First-principles data

rev-vdW-DF2 predicts that SnTiTe4 [P-3m1, trigonal] has a density of states N(E) averaged over approximately E_F ± 0.2 eV of 0.540 states/eV per atom.
DFT (r2SCAN) gives Pt4Pd2GeSi2 [Immm, orthorhombic] (uniaxial strain ∥ [010]: +3%) a density of states N(E) averaged over approximately E_F ± 0.2 eV of 0.320 states/eV per atom, a strain-induced change in total energy of 5.632 meV per atom and a uniaxial stress (+ tensile, − compressive) of 3.647 GPa.
LAK gives Pb2ZrRuO6 [R3m, rhombohedral] (with the lattice vectors of Pb2ZrSnO6) a density of states N(E) averaged over approximately E_F ± 0.2 eV of 0.337 states/eV per atom, a spin polarization ratio near the Fermi energy of -100 % and a largest local magnetic moment (spin contribution) of 1.501 μB.
DFT (r2SCAN) predicts that Cu3Au-type MnNi3 has a density of states N(E) averaged over approximately E_F ± 0.2 eV of 0.471 states/eV per atom, a spin polarization ratio near the Fermi energy of -13.68 % and a largest local magnetic moment (spin contribution) of 3.435 μB. In experiments on it, the ordered moment is 3.18 μB (Cu3Au type, ordered, for Mn, 298 K, neutron diffraction).
DFT (PBEsol) gives TaW4 [Fmmm] a density of states N(E) averaged over approximately E_F ± 0.2 eV of 0.393 states/eV per atom, a ħω_p (directional average) of 6.861 eV and a mean ρ_0 × λ over crystal directions of 9.384 10⁻¹⁶ Ω m².
DFT (PBE) gives WTiO4 [Cmmm, orthorhombic] (under biaxial strain of +1% in the (010) plane) a density of states N(E) averaged over approximately E_F ± 0.2 eV of 0.633 states/eV per atom.
DFT (PBE) gives Au2AgGa [P-6m2, hexagonal] a density of states N(E) averaged over approximately E_F ± 0.2 eV of 0.227 states/eV per atom and a mean carrier speed at the Fermi energy of 10.73 10⁵ m/s.
DFT-LDA predicts that NiAs-type PtSn [P6_3/mmc, hexagonal] has a density of states N(E) averaged over approximately E_F ± 0.2 eV of 0.403 states/eV per atom and a mean carrier speed at the Fermi energy of 9.007 10⁵ m/s.
SCAN gives TaTiRu3Co3 [P4mm, tetragonal] (under biaxial strain of -1% in the (001) plane) a density of states N(E) averaged over approximately E_F ± 0.2 eV of 1.095 states/eV per atom.
DFT (PBEsol) predicts that Nd2NiO4 [I4/mmm, tetragonal] (+2% (110) biaxial strain, out-of-plane dimension fixed) has a density of states N(E) averaged over approximately E_F ± 0.2 eV of 1.897 states/eV per atom, a spin polarization ratio near the Fermi energy of 89.17 %, a largest local magnetic moment (spin contribution) of 2.692 μB, a strain-induced change in total energy of 11.25 meV per atom and a mean in-plane stress σ_∥ (positive = tensile) of 6.845 GPa. When unstrained Nd2NiO4 (low-temperature tetragonal (LTT) Ruddlesden-Popper, P42/ncm) is measured, the ordered moment is 3.2 μB (powder, for Nd, 1.5 K, earlier experiment).
DFT (PBEsol) predicts that CoPd [Pmm2, orthorhombic] (ISPIN = 1) has a density of states N(E) averaged over approximately E_F ± 0.2 eV of 2.929 states/eV per atom and a total energy with respect to the ferromagnetically initialised solution of 404.5 meV per Co atom.
LAK predicts that Ag3Sb [P-6m2, hexagonal] (+2% (0001) biaxial strain, out-of-plane dimension fixed) (remark: doubtful) has a density of states N(E) averaged over approximately E_F ± 0.2 eV of 0.327 states/eV per atom and a mean carrier speed at the Fermi energy of 10.29 10⁵ m/s.
DFT (PBEsol) predicts that VMoSi4 [Cmmm, orthorhombic] has a density of states N(E) averaged over approximately E_F ± 0.2 eV of 0.350 states/eV per atom, a Voigt–Reuss–Hill shear modulus of 162.2 GPa and an E_VRH of 384.0 GPa.
DFT (PBE) predicts that Sr2ZrRuO6 [I4/m] has a density of states N(E) averaged over approximately E_F ± 0.2 eV of 0.249 states/eV per atom, a spin polarization ratio near the Fermi energy of -98.37 % and a largest local magnetic moment (spin contribution) of 1.461 μB.
DFT (PBEsol) predicts that Mn2Co4GaPb [R-3m, rhombohedral] has a density of states N(E) averaged over approximately E_F ± 0.2 eV of 0.467 states/eV per atom, a spin polarization ratio near the Fermi energy of 67.68 % and a largest local magnetic moment (spin contribution) of 2.813 μB.
DFT (PBEsol) gives Fe2CoCu [Pmmm] a density of states N(E) averaged over approximately E_F ± 0.2 eV of 0.932 states/eV per atom, a mean carrier speed at the Fermi energy of 2.757 10⁵ m/s, a spin polarization ratio near the Fermi energy of -36.44 % and a largest local magnetic moment (spin contribution) of 2.405 μB.
DFT (PBEsol) predicts that CoFeB [Ima2, orthorhombic] has a density of states N(E) averaged over approximately E_F ± 0.2 eV of 0.739 states/eV per atom, a spin polarization ratio near the Fermi energy of -25.63 % and a largest local magnetic moment (spin contribution) of 1.899 μB.
DFT (r2SCAN) gives Ge2InSbTe5 [P3m1, trigonal] a density of states N(E) averaged over approximately E_F ± 0.2 eV of 0.273 states/eV per atom.
LAK predicts that Hg2SeTe [R-3m, rhombohedral] has a density of states N(E) averaged over approximately E_F ± 0.2 eV of 0.566 states/eV per atom and a mean carrier speed at the Fermi energy of 5.523 10⁵ m/s.
WC predicts that Ag5CuSn2 [Pm] has a density of states N(E) averaged over approximately E_F ± 0.2 eV of 0.263 states/eV per atom.
optB88-vdW gives AuTlAsCl [P3m1, trigonal] a density of states N(E) averaged over approximately E_F ± 0.2 eV of 0.556 states/eV per atom.
GFN1-xTB (tight binding) predicts that SiGe [I-4m2, tetragonal] has a density of states N(E) averaged over approximately E_F ± 0.2 eV of 0.441 states/eV per atom and a mean carrier speed at the Fermi energy of 10.27 10⁵ m/s.
DFT (PBEsol) predicts that TiPtSiGe [Pmc2_1, orthorhombic] (under biaxial strain of +4.5% in the (001) plane) (remark: doubtful: it relaxed to a cell whose proportions differ from the given one's by over 8%) has a density of states N(E) averaged over approximately E_F ± 0.2 eV of 0.652 states/eV per atom, a strain-induced change in total energy of 26.36 meV per atom and a mean in-plane stress σ_∥ (positive = tensile) of 5.410 GPa.
RPBE predicts that CuIn2 [P-3m1, trigonal] (at 1 gigapascals) has a density of states N(E) averaged over approximately E_F ± 0.2 eV of 0.352 states/eV per atom and a mean carrier speed at the Fermi energy of 10.67 10⁵ m/s.